Computed values

| Crystal | Symmetry | Case | Functional | Remark | Result | experiment |
|---|---|---|---|---|---|---|
| Si2GeO6 | C222, orthorhombic | - | GGA-PBEsol | - | maximum distance from Ge to its first-shell neighbors 1.733 angstrom | - |
| SrCdS2O8 | Amm2, orthorhombic | - | mBJ | doubtful | hole effective mass (harmonic mean over directions) 5.186 mₑ | - |
| TaSi4C3Ge2 | R3m, rhombohedral | - | r²SCAN | doubtful: it includes the strain energy of another functional's geometry | heat of formation 0.12 eV per atom | - |
| Sn4SiGe3N8 | P1, triclinic | - | mBJ | - | hole effective mass (harmonic mean over directions) 0.784 mₑ | - |
| lonsdaleite (C) | - | biaxial ε_∥ = -1.5%, (10-10) plane | AIREBO (force field) | - | elastic strain energy 11.23 meV atom⁻¹; avg. in-plane stress (+ = tension) -22.12 GPa | - |
| CdSiN2 | R3m, rhombohedral | biaxial ε_∥ = +0.5%, (0001) plane | PET-MAD-S 1.6 (machine-learned potential) | without LO-TO splitting | maximum zone-center phonon frequency (no LO-TO splitting) 1067 1/cm | - |
| MgO | - | (001) in-plane biaxial strain of +2.4%, no out-of-plane cell relaxation | GGA-PBEsol | - | CBM effective mass 0.33 mₑ | - |
| HfZrSi2O8 | I-4m2 | -2.4% uniaxial strain along [100], other dimensions held | PET-OMat-S (machine-learned potential) | - | elastic strain energy 8.272 meV atom⁻¹; σ (uniaxial, tension positive) -10.38 GPa | - |
| Sr2ZrNbO6 | P4/mmm | - | revPBE | - | cell volume per atom 14.2 Å^3/atom | - |
| SrCu2O2 | I4_1/amd, tetragonal | biaxial ε_∥ = -1.6%, (001) plane | GGA-PBE | - | computed minimum direct band gap 1.762 eV | unstrained SrCu2O2 (I41/amd): band gap 3.3 eV |
| CuC6 | P6/mmm, hexagonal | - | GGA-PBEsol | - | cell volume per atom 8.8 Å^3/atom | - |
| Zr4Cr4Si5P2 | I4/mmm, tetragonal | - | GGA-PBE | - | magnetic moment 0.00 μ_B/atom | - |
| ScNbSe4 | P-6m2, hexagonal | - | LDA (VWN) | - | DOS within ~0.2 eV of E_F 1.028 states/eV per atom | - |
| Ca3Cu2FeO6 | P4/mmm, tetragonal | biaxial ε_∥ = +0.5%, (001) plane | GGA-PBEsol | - | magnetic moment 0.27 μ_B/atom | - |
| ZnCu | Pmma, orthorhombic | - | BLYP | without LO-TO splitting | maximum zone-center phonon frequency (no LO-TO splitting) 232 1/cm | - |
| Cd8S4Se3Te | Pm | - | Stillinger-Weber (force field) | - | wavenumber of the lowest-lying optical phonon at the Brillouin zone centre (negative if imaginary) 51.44 1/cm | - |
| lautite (CuAsS) | Pnma, orthorhombic | biaxial ε_∥ = +2%, (001) plane | DFT-LDA | - | cell volume per atom 18.7 Å^3/atom | unstrained CuAsS (Pnma): volume 19.37 Å³/atom (diffraction) |
| CuBiO2 | Immm | -2.25% biaxial strain in the (010) plane | GGA-PBEsol | - | CBM effective mass 0.35 mₑ | - |
| SiP2O7 | P21/c | - | GGA-PBEsol | - | crystallographic density D_x 3.539 g/cc; average distance from each atom to its closest neighbor 1.548 angstrom; length of lattice vector a 4.318 angstrom; lattice constant b 7.168 angstrom; lattice constant c 6.307 angstrom; cell angle beta (conventional cell) 103.8 ° | density 3.046 g/cm³ (AIII, monoclinic, single crystal, X-ray density, X-ray diffraction) |
| TaMo2B6 | P6/mmm, hexagonal | - | PET-OMAD-S (machine-learned potential) | - | heat of formation -0.46 eV per atom | - |
| ordered Mg0.25Zn0.75Se | P3m1, trigonal | - | WC | - | hole effective mass (harmonic mean over directions) 0.299 mₑ | - |
| CoPtCu2 | P4mm, tetragonal | - | vdW-DF-C09 | - | DOS within ~0.2 eV of E_F 0.672 states/eV per atom; avg. Fermi velocity v_F 3.599 10⁵ m/s; electron spin polarization in an energy window around E_F -42.32 %; max. atomic spin moment m_s 1.587 μB | - |
| CuZnH3 | Pm-3m, cubic | - | GGA-PBEsol | - | cell volume per atom 8.3 Å^3/atom | - |
| Pd2HgMgO4 | C2/m, monoclinic | - | DFT-LDA | - | crystallographic density D_x 8.323 g/cc; average distance from each atom to its closest neighbor 1.941 angstrom; length of lattice vector a 12.36 angstrom; lattice constant b 3.049 angstrom; lattice constant c 5.346 angstrom; cell angle beta (conventional cell) 96.51 ° | - |